[PBE+rVV10L] cubic Cs3Sb: calculated E_g^dir = 0.941 eV [observed: Cs3Sb (alloy, Fd-3m): band gap = 1.6 eV (300 K)]
[HSE06] tetragonal perovskite BaTiO3, uniaxial strain ∥ [100]: +2%: calculated E_g^dir = 3.664 eV [observed: unstrained BaTiO3 (P4mm): smallest direct gap = 3.05 eV (298 K, optical absorption)]
[SCAN] ordered WS0.75Se1.25 in P3m1: calculated E_g^dir = 1.274 eV
[PBE] rock-salt PbSe: calculated E_g^dir = 0.437 eV [observed: smallest direct gap = 0.29 eV (rocksalt, 300 K)]
[GFN1-xTB (tight binding)] AlB5N6 in Amm2, at p = 2 GPa: calculated E_g^dir = 1.946 eV
[r²SCAN] Li3SbS4 in I-43m: calculated E_g^dir = 2.321 eV
[PBE0@PBE] ordered Sn0.5Ge0.5O2 in P321, at p = 2 GPa: calculated E_g^dir = 4.662 eV
[PBEsol] Ba2HfZrO6 in P4/mmm, cell parameters taken from Sr2HfZrO6: calculated E_g^dir = 3.447 eV
[HSE06@PBE] β-InGaO3, (010)-plane biaxial strain: +4.5%: calculated E_g^dir = 2.953 eV [observed: unstrained InGaO3 (β-Ga2O3 type, C2/m): band gap = 3.3 eV (approximate)]
[HSE06@PBE] InPO4 in P3121, cell parameters taken from InAsO4: calculated E_g^dir = 5.127 eV
[GW (G₀W₀@LDA)] wurtzite InP in P63mc, uniaxial strain ∥ [0001]: +3.6%: calculated E_g^dir = 0.960 eV [observed: InP (P63mc): band gap = 1.42 eV (nanostructure, 300 K, photoluminescence)]
[r2SCAN0] Ce3ZrO8 in C2/c, (010)-plane biaxial strain: +1.2%: calculated E_g^dir = 4.631 eV